Computed values

1. Hf9SbTe17 [P3m1]: r²SCAN volume 32.0 Å³ per atom
2. Au2Ir4Sc3Lu2K [P4/mmm]: GGA-PBEsol volume 18.8 Å³ per atom
3. Li4NiSn4O12 [P21]: r²SCAN volume 10.9 Å³ per atom
4. TiLaS3 [Pnma]: r²SCAN volume 20.4 Å³ per atom
5. SiS [P2_1/c]: HSE06+D3 volume 21.3 Å³ per atom
6. CO4SF2 [P4_2cm]: r²SCAN+rVV10 volume 13.9 Å³ per atom
7. Ti2N [P-3m1]: r²SCAN volume 12.3 Å³ per atom [measured: Ti2N (I41/amd): volume = 12.58 Å³/atom (diffraction)]
8. PaAgO3 [Pnma]: r²SCAN volume 14.7 Å³ per atom
9. BiZrSc [I4/mmm]: r²SCAN+rVV10 volume 24.0 Å³ per atom
10. chalcopyrite MgSiAs2: r²SCANh volume 23.2 Å³ per atom
11. Au2AgZr6 [Fmmm]: r²SCAN volume 21.2 Å³ per atom
12. Ni2BeB3 [Cmcm]: r²SCAN volume 7.7 Å³ per atom
13. NbIrSi [F-43m]: r²SCAN volume 17.3 Å³ per atom [measured: NbIrSi (Pnma): volume = 14.76 Å³/atom (diffraction)]
14. SeO2 [I4/m]: r²SCAN+rVV10 volume 21.4 Å³ per atom [measured: SeO2 (P42/mbc): volume = 14.58 Å³/atom (139 K, diffraction)]
15. W3Ti [Fm-3m]: r²SCAN volume 15.8 Å³ per atom
16. BaN4 [I4_1/amd]: r²SCAN+rVV10 volume 24.1 Å³ per atom
17. ScNi2Si3 [I4/mmm]: r²SCAN volume 15.5 Å³ per atom
18. Nb6Ti5ZnO26 [P2/m]: r²SCAN volume 13.0 Å³ per atom
19. AlInS3 [P6_1]: HSE volume 24.0 Å³ per atom
20. Ga2C3N6 [R-3c]: HSE volume 11.5 Å³ per atom
21. Sc2Ti3O9 [R-3c]: HSE volume 12.4 Å³ per atom
22. triclinic V2NiO6: r²SCAN volume 10.7 Å³ per atom [measured: volume = 10.88 Å³/atom (diffraction)]
23. LiCa3YMg3SeS7 [R3m]: r²SCAN volume 20.6 Å³ per atom
24. BiGe4Te5 [Immm]: r²SCAN+rVV10 volume 27.5 Å³ per atom